PBEsol gives the (111) surface of NiSi2 (space group Fm-3m) (15.6 Å film) an avg. NN distance r_NN of 2.320 Å, a film thickness measured between the outermost atomic centers of 13.81 Å and a smallest interatomic separation of 2.299 Å.
PBE+D3 gives a (001) slab of paratellurite (TeO2) (9.3-Å-thick slab) (remark: doubtful: it includes the strain energy of another functional's geometry) a surface formation energy of 0.65 J m-2.
PBE predicts that a (0001) surface slab of gallium oxide (Ga2O3) (approx. thickness 9 Å, Lu instead of the outermost Ga) (remark: doubtful) has an E_vac − E_VBM of 2.88 eV.
MACE-MPA-0 (machine-learned potential) predicts that the (100) surface of TiMoC (space group I-4m2) (6.3 Å film) has a surface formation energy of 2.20 J m-2.
HSE06@PBE predicts that GaAl2P3 (space group P1) has a computed widest band gap in the vicinity of the Fermi level of 2.503 eV and a computed HOMO-LUMO energy gap ΔE_HL of 2.503 eV.
GLLB-SC gives ordered Al0.75Ga0.25N (space group P-43m, cubic) a computed energy band gap of 5.45 eV. As measured, Al0.75Ga0.25N (alloy, wurtzite, P63mc) has a band gap of 5.25 eV (film, 300 K, deep-UV photoluminescence).
PBEsol predicts that calcium hafnium zirconium telluride (Ca4Hf3ZrTe12) (space group P-1, triclinic) has a formation energy of -1.07 eV per atom.
PBEsol predicts that NiPtGeSi(010) surface (space group Pmc21, orthorhombic) (17.7-Å-thick slab) has a work function of 4.79 eV.
PBE gives L11 CuNi(11-20) surface (7.5-Å-thick slab) a surface formation energy of 1.95 J m-2.
PW91 predicts that a (10-10) surface slab of Au-Cu-Sn compound AuCuSn2 (thickness: approx. 8 Å) has a work function of 4.26 eV.
PBEsol gives B12P6As3BiSb2 (space group Pm, monoclinic) (remark: doubtful) a hole effective mass (harmonic mean over directions) of 0.266 m0.
r2SCAN predicts that yttrium nickel bismuth antimonide (Y2Ni2BiSb) (space group R3m, rhombohedral) (remark: doubtful: it includes the strain energy of another functional's geometry) has a formation energy of -0.88 eV per atom.